compound, space group, case, functional, remark, highest optical phonon frequency at Γ [cm-1], experimental value
CaMg2PBi, P3m1, +3.6% biaxial strain in the (11-20) plane, MACE-MPA-0+D3(BJ) (machine-learned potential), without LO-TO splitting, 285, -
LuNbO6Pb2, No. 123, -, CHGNet 0.3.0 (machine-learned potential), without LO-TO splitting, 720, -
LaNaO2, No. 166, -, PET-OMAD-S (machine-learned potential), without LO-TO splitting, 472, -
As3GaIn2, No. 119, -, PET-OMat-S (machine-learned potential), without LO-TO splitting, 229, -
In3GaSbAs3, Pm, -, PET-OMAD-S (machine-learned potential), without LO-TO splitting, 230, -
NiAs-type ScTe, P63/mmc, +3% biaxial strain in the (0001) plane, DFT-PBEsol, without LO-TO splitting, 219, -
L11 CuNi, -, -, EAM (force field), without LO-TO splitting, 287, -
ZrO2, P42/nmc, "+3.6% biaxial strain in the (001) plane, other dimensions held", PET-OMAD-S (machine-learned potential), without LO-TO splitting, 594, "unstrained ZrO2 (tetragonal, P42/nmc): highest zone-centre phonon 648 cm⁻¹ (powder, Raman spectroscopy)"
HfWSiPd, Pmmm, at 2.5 GPa, SevenNet-l3i5 (machine-learned potential), doubtful: it relaxed to a cell whose proportions differ from the given one's by over 8%; without LO-TO splitting, 260, -
rock-salt TiN, Fm-3m, -2.4% uniaxial strain along [111], MEAM (force field), without LO-TO splitting, 486, -
CdCoO2, No. 123, -, DFT-PBE, not the ground state; without LO-TO splitting, 432, -
PbCaRu2O6, I-42m, -, MACE-MPA-0 (machine-learned potential), without LO-TO splitting, 582, -